Task: estimate the HSE06 result for tetragonal ordered Zr0.75Ti0.25O2 [I-42m, no. 121].
Answer: calculated widest gap near the Fermi level 5.084 eV and calculated gap between filled and empty levels 5.084 eV

Q: What does HSE06 give for a Zn-for-Ga substitution (ZnGa) (site 1 of 2) in monoclinic InGa2Sb3 [Cc, no. 9] (1 in 12)?
A: The calculated widest gap near the Fermi level is 0.501 eV and the calculated gap between filled and empty levels is 0.000 eV.

Task: estimate the r2SCAN result for Ga substituting for Sn in a sheet of ZrSnS4 (1 in 6).
Answer: calculated widest gap near the Fermi level 0.811 eV and calculated gap between filled and empty levels 0.000 eV

Q: What does r2SCAN give for cubic NaAu3ZrTe4 [P-43m, no. 215]?
A: The calculated widest gap near the Fermi level is 0.855 eV and the calculated gap between filled and empty levels is 0.855 eV.

Q: What does rVV10 give for a neutral F interstitial defect (F(i)) in monoclinic HfTiSnS6 [Cm, no. 8] (27-atom cell)?
A: The calculated widest gap near the Fermi level is 0.346 eV and the calculated gap between filled and empty levels is 0.000 eV.

Task: estimate the HSE06 result for rhombohedral KInCl3 [R3, no. 146].
Answer: calculated widest gap near the Fermi level 3.005 eV and calculated gap between filled and empty levels 3.005 eV

Q: What does HSE06 give for tetragonal CsLiMgS2 [I-4m2, no. 119]?
A: The calculated widest gap near the Fermi level is 4.345 eV and the calculated gap between filled and empty levels is 4.345 eV.

Task: estimate the HSE06+D3(BJ) result for trigonal beryllium selenide [P-3m1, no. 164].
Answer: calculated widest gap near the Fermi level 3.796 eV and calculated gap between filled and empty levels 3.796 eV
Measurements on BeSe (adamantine, F-43m) find a band gap of 4.3 eV (300 K).

Task: estimate the DD-r²SCANH result for orthorhombic lithium zinc germanate [Pmn21, no. 31].
Answer: calculated widest gap near the Fermi level 6.820 eV and calculated gap between filled and empty levels 6.820 eV

Q: What does HSE06 give for an Au-for-Si substitution (AuSi) in 2H-silicon carbide (4.17% Au)?
A: The calculated widest gap near the Fermi level is 1.470 eV, the calculated gap between filled and empty levels is 1.128 eV, the net spin moment of the cell is 3 μB and the largest spin moment on one atom is 0.590 μB.
As measured, undoped SiC (2H, P63mc) has a band gap of 3.2 eV.

Q: What does B1WC give for a N-for-O substitution (NO) (site 3 of 3) in monoclinic Y2ZrO5 [C2/c, no. 15] (1 in 20) (remark: doubtful)?
A: The calculated widest gap near the Fermi level is 2.566 eV.

Q: What does HSE06 give for an Al-for-Mg substitution (AlMg) in pyrite-type magnesium peroxide (1 in 16) (remark: doubtful: the run may have ended in a false, metastable or unconverged electronic or spin state)?
A: The calculated widest gap near the Fermi level is 4.675 eV and the calculated gap between filled and empty levels is 0.000 eV.
Experimentally, MgO2 (Pa-3) has an optical gap of 4.41 eV (nanostructure, UV-Vis absorption).

Q: What does HSE06 give for a neutral Se monovacancy (VSe) (site 3 of 3) in monoclinic ordered Cd0.6Hg0.4Se [Cm, no. 8] (30-atom cell)?
A: The calculated widest gap near the Fermi level is 1.466 eV and the calculated gap between filled and empty levels is 1.466 eV.

Task: estimate the r²SCAN+D3(BJ)+SOC result for a Bi-for-As substitution (BiAs) in tetragonal Be2SnSiAs4 [I-4, no. 82] (25% Bi).
Answer: calculated widest gap near the Fermi level 0.216 eV and calculated gap between filled and empty levels 0.216 eV

Q: What does r2SCAN give for a Si-for-Ga substitution (SiGa) (next to 4 As) in rhombohedral Ga2Al4As5Sb [R3, no. 146] (1 in 8)?
A: The calculated widest gap near the Fermi level is 1.006 eV and the calculated gap between filled and empty levels is 0.000 eV.

Task: estimate the N12-SX result for a N-for-O substitution (NO) (site 2 of 9) in triclinic US2O9 [P-1, no. 2] (2.78% N) (remark: doubtful).
Answer: calculated widest gap near the Fermi level 3.030 eV

Task: estimate the HSE06 result for monoclinic K2ScSbTe4 [P2/m, no. 10].
Answer: calculated widest gap near the Fermi level 1.642 eV and calculated gap between filled and empty levels 1.642 eV

Task: estimate the DD-r²SCANH result for monoclinic Mg3Zn4O7 [C2, no. 5].
Answer: calculated widest gap near the Fermi level 4.879 eV and calculated gap between filled and empty levels 4.879 eV

Q: What does HSE06 give for a P-for-Pb substitution (PPb) in rock-salt lead(II) selenide (1 in 16)?
A: The calculated widest gap near the Fermi level is 0.856 eV and the calculated gap between filled and empty levels is 0.000 eV.
In the lab, undoped PbSe (Fm-3m) shows a band gap of 0.26 eV (295 K, optical absorption edge).

Task: estimate the HSE06 result for a neutral Te interstitial in MgCd2Se2Te [P3m1] (24-atom cell).
Answer: calculated widest gap near the Fermi level 1.748 eV and calculated gap between filled and empty levels 1.748 eV

Task: estimate the HSE06 result for a Mo-for-Mg substitution (MoMg) in wurtzite magnesium telluride (1 in 24) (remark: doubtful).
Answer: calculated widest gap near the Fermi level 1.305 eV
In the lab, undoped MgTe (β, wurtzite, P63mc) shows a band gap of 3.49 eV (direct).

Task: estimate the PBEsol result for a Cd-for-Zn substitution (CdZn) in rhombohedral ZnInPS [R3m, no. 160] (1 in 7).
Answer: calculated widest gap near the Fermi level 0.714 eV and calculated gap between filled and empty levels 0.714 eV

Q: What does HSE06 give for a neutral H interstitial defect (H(i)) in triclinic Pb5ZnS5Te [P1, no. 1] (24-atom cell)?
A: The calculated widest gap near the Fermi level is 1.173 eV and the calculated gap between filled and empty levels is 0.000 eV.

Q: What does HSE06 give for GaAl5Sb6 [Pmm2]?
A: The calculated widest gap near the Fermi level is 1.564 eV and the calculated gap between filled and empty levels is 1.564 eV.